Computed values

Q: What does r²SCAN give for GaCuY2 [P4/mmm, No. 123]?
A: The cell length a is 3.485 Å, the c-axis lattice parameter is 7.199 Å, the density ρ is 5.910 g cm⁻³, the average nearest-neighbor distance is 3.032 Å and the min. internuclear distance is 3.012 Å.

Q: What does r²SCAN give for NbScGe [I4/mmm, No. 139]?
A: The cell length a is 3.895 Å, the c-axis lattice parameter is 14.93 Å, the density ρ is 6.175 g cm⁻³, the average nearest-neighbor distance is 2.792 Å and the min. internuclear distance is 2.754 Å.

Q: What does r²SCAN give for Zn2AgSc4Li [C2/m, No. 12]?
A: The cell length a is 8.280 Å, the b lattice parameter is 4.783 Å, the c-axis lattice parameter is 8.300 Å, the density ρ is 4.556 g cm⁻³, the average nearest-neighbor distance is 2.889 Å and the avg. distance from Li to its 14 NNs is 3.105 Å.

Task: estimate the r²SCAN result for the point defect Sr_Ba in RuTiBa2O6 [I4/mmm, No. 139] (on 1 of 6 sublattice sites).
Answer: cell length a 5.634 Å, c-axis lattice parameter 7.968 Å, average of the 12 shortest interatomic distances from the doping site 2.789 Å and per-atom volume change ΔV/V0 -0.983 %

Q: What does HSE06 give for the point defect Rh_Si in Si2CN4 [Aea2, No. 41] (25% Rh doping)?
A: The cell length a is 5.619 Å, the b lattice parameter is 14.11 Å, the c-axis lattice parameter is 4.879 Å, the average of the 4 shortest interatomic distances from the doping site is 1.938 Å and the per-atom volume change ΔV/V0 is 2.889 %.

Q: What does r²SCAN give for the point defect Si_In in TlSe-type InKS2 (on 1 of 8 sublattice sites)?
A: The cell length a is 7.792 Å, the c-axis lattice parameter is 6.707 Å, the average of the 4 shortest interatomic distances from the doping site is 2.160 Å and the per-atom volume change ΔV/V0 is -0.682 %.

Q: What does PBEsol give for the point defect Zn_Ga in GaBPAs [R3m, No. 160] (-1.2% biaxial strain in the (0001) plane (indexed on the ordered cell), 1 in 7)?
A: The cell length a is 3.560 Å, the c-axis lattice parameter is 18.05 Å, the average of the 4 shortest interatomic distances from the doping site is 2.287 Å and the per-atom volume change ΔV/V0 is 0.372 %.

Q: What does r²SCAN give for NiAl15Cu8O32 [R-3m, No. 166]?
A: The cell length a is 11.40 Å and the c-axis lattice parameter is 14.05 Å.

Q: What does r²SCAN give for the point defect Ti_In (site 1 of 3) in In3ScS6 [R3, No. 146] (on 1 of 12 sublattice sites)?
A: The cell length a is 6.553 Å, the c-axis lattice parameter is 17.62 Å, the average of the 6 shortest interatomic distances from the doping site is 2.515 Å and the per-atom volume change ΔV/V0 is -0.929 %.

Q: What does r²SCAN give for the point defect Hf_Ti in beta-AuTi3 (on 1 of 24 sublattice sites)?
A: The cell length a is 5.101 Å, the average of the 14 shortest interatomic distances from the doping site is 2.994 Å and the per-atom volume change ΔV/V0 is 1.000 %.

Task: estimate the r2SCAN+D3(BJ) result for the point defect Bi_Hg in montroydite (HgO) [Pnma, No. 62] (6.25% Bi doping).
Answer: cell length a 6.777 Å, c-axis lattice parameter 3.525 Å, average of the 2 shortest interatomic distances from the doping site 2.273 Å and per-atom volume change ΔV/V0 -0.250 %

Q: What does PBEsol give for the point defect Cl_O (next to 2 Ti) in PbTi2Ba3O9 [P-3m1, No. 164] (on 1 of 18 sublattice sites)?
A: The cell length a is 5.838 Å, the c-axis lattice parameter is 7.190 Å, the average of the 2 shortest interatomic distances from the doping site is 2.468 Å and the per-atom volume change ΔV/V0 is 5.963 %.

Task: estimate the r²SCAN result for the point defect As_Se in Hg3CdSe4 [I-42m, No. 121] (on 1 of 16 sublattice sites).
Answer: cell length a 6.167 Å, c-axis lattice parameter 12.34 Å, average of the 4 shortest interatomic distances from the doping site 2.575 Å and per-atom volume change ΔV/V0 -0.349 %

Q: What does r²SCAN give for Al3Au7La2 [P2/m, No. 10]?
A: The cell length a is 5.789 Å, the b lattice parameter is 4.481 Å and the c-axis lattice parameter is 9.346 Å.

Task: estimate the PBEsol result for Mn2YGe2 [Fmmm, No. 69].
Answer: cell length a 5.491 Å, b lattice parameter 5.494 Å, c-axis lattice parameter 10.69 Å, density ρ 7.084 g cm⁻³, average nearest-neighbor distance 2.519 Å and avg. distance from Mn to its 4 NNs 2.392 Å
Experimentally, Mn2YGe2 (ThCr2Si2 type, I4/mmm) has a density of 6.63 g/cm³ (powder, 293 K, from lattice constants, neutron diffraction).

Task: estimate the PBEsol result for Ca5Ir3O12 [P-62m].
Answer: cell length a 9.312 Å, c-axis lattice parameter 3.191 Å, density ρ 6.716 g cm⁻³, average nearest-neighbor distance 2.077 Å and mean nearest-neighbour (NN) separation for oxygen 1.983 Å
Measurements on it find a = 9.421, c = 3.194 Å (hexagonal spin-chain, single crystal, single-crystal X-ray diffraction).

Task: estimate the r²SCAN result for C substituting for N (site 2 of 2) in Sc4ZnN3 [P63/mmc] (5.56% C).
Answer: cell length a 3.197 Å, c-axis lattice parameter 24.71 Å, average of the 6 shortest interatomic distances from the doping site 2.254 Å and per-atom volume change ΔV/V0 0.630 %

Task: estimate the PBEsol result for the point defect N_O (5-fold site) in UNa2O4 [Pbam, No. 55] (6.25% N doping).
Answer: cell length a 5.705 Å, b lattice parameter 9.730 Å, c-axis lattice parameter 3.498 Å, mean nearest-neighbor distance dNN of the dopant site 1.868 Å and per-atom volume change ΔV/V0 0.161 %

Task: estimate the r²SCAN result for GeSiO4 [Pmmm, No. 47].
Answer: cell length a 2.770 Å, b lattice parameter 6.079 Å and c-axis lattice parameter 6.096 Å

Task: estimate the PBEsol result for PtCo [R3m, No. 160].
Answer: cell length a 2.663 Å and c-axis lattice parameter 51.15 Å

Q: What does r²SCAN give for the point defect Pd_Pt (5-fold site) in GaPt2La [Pnma, No. 62] (on 1 of 16 sublattice sites)?
A: The cell length a is 7.293 Å, the b lattice parameter is 4.263 Å, the c-axis lattice parameter is 10.70 Å, the average of the 5 shortest interatomic distances from the doping site is 2.641 Å and the per-atom volume change ΔV/V0 is -0.064 %.

Q: What does r²SCAN give for Ti2MoCu [P4/mmm]?
A: The cell length a is 3.178 Å and the c-axis lattice parameter is 5.969 Å.

Q: What does r2SCAN+D3(BJ) give for 2H-NbS2?
A: The cell length a is 3.333 Å and the c-axis lattice parameter is 11.95 Å.
Experimentally, NbS2 (P63/mmc) has a = 3.31, c = 11.89 Å (2H).

Q: What does r²SCAN give for Mo8WTa3 [P1, No. 1]?
A: The cell length a is 5.292 Å, the b lattice parameter is 6.376 Å and the c-axis lattice parameter is 6.934 Å.